We ran HSE06 on monoclinic Cu2In2SiS6 (space group No. 9) and found that its calculated largest gap near E_F is 1.702 eV and its calculated energy of the lowest unoccupied state relative to the highest occupied state is 1.702 eV. When a (10-10) film of Rb2NaRhBr6 (about 13 Å thick (on the ordered crystal's own axes), with Tl for the outermost Rb) is calculated with r²SCAN, the EA is 4.39 eV. We ran r²SCAN on a (100) slab of tetragonal BaVNiP2 (space group No. 119) (7.7 Å slab) and found that its work function Φ is 3.78 eV. When the (010) surface of W3Mo2Ni (space group Amm2) (9.7 Å film) is calculated with HISS, the work function Φ is 4.15 eV. When monoclinic Al2B5N7 (space group No. 5) is calculated with HSE06, the formation energy per atom is -1.09 eV per atom. We ran HSE06+D3(BJ) on triclinic Hf2Zr3Se10 (space group No. 2) and found that its calculated largest gap near E_F is 1.052 eV and its calculated energy of the lowest unoccupied state relative to the highest occupied state is 1.052 eV. When a neutral C interstitial in Ba2PtCuSb2 (space group P-6m2) (24-atom cell, from the pure elements) is calculated with GGA-PBEsol, the formation enthalpy is 3.14 eV. We ran rev-vdW-DF2 on the point defect Ti_Hf in a sheet of HfS2 (dopant: Ti, 25%) and found that its ionization energy is 6.54 eV. We ran r²SCAN on monoclinic Ca6La3Al2GaN3 (space group No. 12) and found that its D(E) averaged from about 0.4 eV below to about 0.4 eV above E_F is 0.751 states/eV per atom, its shear modulus (VRH average) is 36.33 GPa, its aggregate Young's modulus Y (VRH) is 89.98 GPa, its maximum phonon frequency at Γ (simulation cell) is 364.3 1/cm, its ΔH_mix relative to Ca2LaAlN (P4/mmm) and Ca2LaGaN (P4/mmm) is 0.640 meV/atom and its Poisson's ratio (Hill) is 0.239. When a (100) slab of tetragonal Fr2HgF2Cl2 (space group No. 139) (9.9 Å slab) is calculated with HSE06, the calculated band gap is 3.96 eV. We ran PET-MAD-S 1.6 (machine-learned potential) on tetragonal Ge2Si5C (space group No. 82) and found that its mean atomic volume is 17.6 A^3/atom. We ran HSE06 on orthorhombic TiCu3Ag5 (space group No. 44) and found that its calculated band gap is 0.00 eV. When the neutral point defect O_i in tetragonal Ag7Cu (space group No. 139) (32 atoms per supercell) is calculated with GGA-PBEsol, the D(E) averaged from about 0.4 eV below to about 0.4 eV above E_F is 0.278 states/eV per atom. When the neutral point defect V_As in hexagonal SrRhAs (space group No. 194) (24 atoms per supercell) is calculated with GGA-PBEsol, the D(E) averaged from about 0.4 eV below to about 0.4 eV above E_F is 0.719 states/eV per atom. We ran WC on a neutral Cu vacancy in TaRhCuGa (space group F-43m) (32-atom cell, from the pure elements) (remark: doubtful: it includes the strain energy of another functional's geometry) and found that its formation enthalpy is 0.11 eV. When Cd substituting for Ag (site 2 of 2) in AuAg2GeSe4 (space group I-4) (1 in 8) is calculated with GGA-PBEsol, the substitution energy is -0.99 eV. When orthorhombic Ca2Ni (space group No. 62) is calculated with r²SCAN, the formation energy per atom is -0.08 eV per atom. When rhombohedral B2NP (space group No. 160) is calculated with PET-MAD-S 1.6 (machine-learned potential), the bulk modulus K is 226 GPa. We ran revTPSS on an ultrathin sheet of trigonal InSbSSe2 (space group No. 156) (2L) and found that its hole conductivity effective mass (directional harmonic mean) is 0.422 mₑ. Experimentally, GaS (3-layer polytype, R-3m) has a band gap of 2.55 eV (film, room-temperature photoluminescence). We ran HSE06+D3(BJ) on the point defect Bi_S in rhombohedral GaS (space group No. 166) (substitution level 1/26) and found that its calculated largest gap near E_F is 1.983 eV and its calculated energy of the lowest unoccupied state relative to the highest occupied state is 0.000 eV. When Cs4Li4SeS3 (space group Cm) is calculated with HSE06, the theoretical density is 2.792 g/cm^3, the ⟨d_NN⟩ is 2.644 angstrom, the lattice constant a is 10.55 angstrom, the unit-cell edge length b is 10.59 angstrom, the c lattice constant is 8.256 angstrom and the β angle of the conventional unit cell is 108.6 °. When As substituting for S (site 1 of 8) in Hf2ZrNbS8 (space group P3m1) (1 in 24) is calculated with r2SCAN+D3(BJ), the D(E) averaged from about 0.4 eV below to about 0.4 eV above E_F is 0.284 states/eV per atom. When hexagonal YCuSi (space group No. 194) is calculated with optPBE-vdW, the D(E) averaged from about 0.4 eV below to about 0.4 eV above E_F is 0.469 states/eV per atom. When the point defect Ni_Pt in tetragonal MgPtIn4 (space group No. 140) (substitution level 1/4) is calculated with HSEsol, the D(E) averaged from about 0.4 eV below to about 0.4 eV above E_F is 0.332 states/eV per atom.